Computed values

AM05 run on vacancy-ordered double perovskite Rb2TeCl6 in Fm-3m, -3.6% biaxial strain in the (001) plane finished: hole conductivity effective mass (directional harmonic mean) = 1.659 m₀, ΔE vs. the undeformed cell = 4.798 meV per atom, half-trace of the in-plane stress tensor (compression negative) = -0.750 GPa
PET-MAD-S 1.6+D3(BJ) (machine-learned potential) run on α-Si3N4 in P31c, +2.4% (0001) biaxial strain finished: atomic volume = 11 Å3/atom; vs measured: unstrained Si3N4 (P31c): volume 10.49 Å³/atom (diffraction)